DFT results

Compound  Space group  System  Theory  Remark  Result  experimental value
GaZn₂Ni₃  P4/mmm, no. 123  (110)-oriented surface, d_slab = 3.9 Å  MACE-MPA-0 (machine-learned potential)  -  surface energy γ 1.36 J/m²  -
Ga₂SrH₂  P3̄m1, no. 164  neutral gallium vacancy (V_Ga), 40 atoms per supercell  r2SCAN meta-GGA  -  mean outward relaxation of the nearest neighbours around the defect 0.431 Å; greatest distance moved by any host atom 0.431 Å  -
Pd2GeSi  Pmc21  -  r2SCAN meta-GGA  -  DOS near EF (about ±0.2 eV) 0.229 states/eV per atom  -
Zn₄MgS₅  R3m, no. 160  (112̄0)-oriented surface, d_slab = 5.8 Å  HSEsol  -  theoretical band-gap energy 3.81 eV  -
Heusler SnFe₂V  -  neutral tin on the iron site (Sn_Fe), 32 atoms per supercell  r2SCAN meta-GGA  not the ground state; doubtful  DOS near EF (about ±0.4 eV) 0.744 states/eV per atom; spin polarization near the Fermi level -30.77 %; total magnetization of the cell 20.06 μB; largest local spin magnetic moment μ_spin 2.005 μB  -
GaAlSc₄Y₂N₈  Cmmm, no. 65  -  DFT-LDA  doubtful: it includes the strain energy of another functional's geometry  E_f -1.78 eV/atom  -
BiSc3Se2Te3S  -  neutral Sc vacancy (next to 3 Se and 3 Te) in a sheet, 20-atom cell, from the pure elements  SevenNet-0 (machine-learned potential)  doubtful: the cell, or its vacuum, may be too small for this result  formation energy 3.46 eV  -
Bi2Sb2SeTe5  Cm  (010) surface, 4.3 Å film  GGA-PBEsol  -  surface energy γ 0.28 J/m²  -
PtNi  R3̄m, no. 166  palladium atom occupying a platinum lattice site (Pd_Pt), 1 of 16 replaced  DFT-LDA  -  DOS near EF (about ±0.4 eV) 1.455 states/eV per atom; spin polarization near the Fermi level -43.66 %; total magnetization of the cell 15 μB; largest local spin magnetic moment μ_spin 0.724 μB  -
SnGeSe₂  P2₁/m, no. 11  two-dimensional (2D) nanosheet, 2 layers thick  rev-vdW-DF2  -  electron affinity (EA) 4.21 eV  -
InSc₂YN₄  I4̄m2, no. 119  (100)-oriented surface, d_slab = 9.3 Å  GGA-PBE  doubtful: it includes the strain energy of another functional's geometry  surface energy γ 0.85 J/m²  -
AlGa₂In₂As₅  Cm, no. 8  zinc atom occupying an indium lattice site (Zn_In) (site 1 of 2), 1 of 6 replaced  GGA-PBEsol  -  unit-cell edge length a 7.092 Å; unit-cell parameter b 4.100 Å; lattice parameter c 16.93 Å; average of the 4 shortest interatomic distances from the doping site 2.418 Å; relative change in volume per atom -2.055 %  -
B3NP2  Imm2  (100) surface, 9.0 Å film  r2SCAN meta-GGA  -  average nearest-neighbor distance ⟨dNN⟩ 1.668 Å; film thickness t from the outermost nuclear positions 7.879 Å; closest atom–atom distance 1.450 Å  -
WHfO₄  Cmmm, no. 65  -  CHGNet 0.3.0 (machine-learned potential)  without LO-TO splitting  highest optical phonon frequency at Γ 632 1/cm  -
Ta₂C  Pbcn, no. 60  -  GGA-PBEsol  -  V/N 13.6 Å^3/atom  Ta2C (P-3m1): volume 13.77 Å³/atom (293 K, diffraction)
Bi₂Sb₂Se₃S₃  Cm, no. 8  -  PBE+D4  doubtful: the gap is so narrow that the bands may be crossed or inverted  theoretical band-gap energy 0.13 eV  -